Simulation summary

When the (10-10) surface plane of Ca-Cu compound CaCu5 (P6/mmm, no. 191) (slab: large) is calculated with DFT (r2SCAN), the meta-GGA (r2SCAN) adsorption energy for *H is -0.71 eV, the meta-GGA (r2SCAN) adsorption energy for *S is -2.85 eV and the difference in adsorption energies (H minus S) at the r²SCAN level is 2.14 eV.

When Sr8Y3Cu8MnNb4O32 (P1, no. 1) is calculated with r²SCAN+U, the theoretical VBM–CBM gap is 1.26 eV.

We ran r²SCAN+U on Ni16Sn15PO48 (R3, no. 146) (remark: the magnetic order is undecided) and found that its maximum local magnetic moment is 1.72 Bohr magnetons, its saturation magnetization is 0.00 T, its magnitude of the spin polarization at the Fermi level is 12 % and its energy of the lowest non-ferromagnetic order relative to the ferromagnetic state is -2 meV per magnetic atom.

We ran the study of a defect in HSE06 (with r²SCAN+rVV10's lattice and size correction) on interstitial Se in thallium hafnium oxide Tl2HfO3 (P21/m, no. 11) and found that its donor level below the CBM (HSE06) is 0.82 eV and its deepest defect level from the nearest band edge (HSE06) is 0.82 eV.

We ran DFT (r2SCAN) on the V-In compound V7In (I4/mmm, no. 139) and found that its atomic volume is 14.9 Å³/atom.

We ran hybrid DFT (HSE06) on BeCdSi2P4 (I-42m, no. 121) and found that its theoretical smallest direct gap is 1.46 eV and its calculated density is 3.35 g/cc.

We ran DFT (r2SCAN) on the Gd-Hf-Rh compound GdHfRh2 (Fm-3m, no. 225) and found that its majority-minus-minority spin polarisation of the current is 0.00 %, its lowest plasma frequency ωp along any direction is 5.98 eV, its largest plasma energy ħω_p along any direction is 5.98 eV, its resistivity–MFP product is 9.0 10⁻¹⁶ Ω m², its best-axis ρλ product is 9.0 10⁻¹⁶ Ω m² and its highest ρλ among the transport axes is 9.0 10⁻¹⁶ Ω m².

Experimentally, CsSn2Br5 (I4/mcm) has a volume of 34.36 Å³/atom (diffraction). When the cesium tin bromide CsSn2Br5 (I4/mcm, no. 140) is calculated with r²SCAN+rVV10, the atomic volume is 33.8 Å³/atom.

When BaLaO (P4/nmm) is calculated with DFT (r2SCAN), the calculated density is 4.14 g/cc, the E_coh is 4.96 eV per atom and the total density of states (TDOS) at EF is 0.60 per eV per atom.

When Pr3Ni2Sn7 (Cmmm) is calculated with DFT (r2SCAN), the modulus of rigidity is 42 GPa and the modulus of elasticity is 107 GPa.

When Mg3BN3 (P63/mmc, no. 194) (start: r²SCAN) is calculated with G0W0@r²SCAN, the min. Eg^dir (G0W0, r2SCAN start) is 3.29 eV and the energy difference between the lowest direct and fundamental quasiparticle gaps (G₀W₀, r²SCAN starting point) is 0.00 eV.

When CaLa2GeO6 (P21/c, no. 14) is calculated with hybrid DFT (HSE06), the theoretical VBM–CBM gap is 6.05 eV.

When Ta3GeN (130) (Cmcm, no. 63) is calculated with RPBE, the RPBE ΔE_ads(*N) is -1.24 eV.

When the gadolinium zirconium oxide Gd3ZrO (Pm-3m, no. 221) is calculated with DFT (r2SCAN), the bulk modulus K is 64 GPa.

We ran r²SCAN+rVV10 on the lanthanum rhodium antimonide La5RhSb2 (Pnma, no. 62) and found that its calculated density is 7.00 g/cc, its energy relative to competing phases is -14 meV/atom, its E_coh is 5.11 eV per atom and its total density of states (TDOS) at EF is 0.79 per eV per atom.

We ran DFT (r2SCAN) on the (111) surface plane of manganese nickel aluminum antimonide Mn8Ni9Al18Sb (C2/m, no. 12) and found that its work function Φ is 4.38 eV.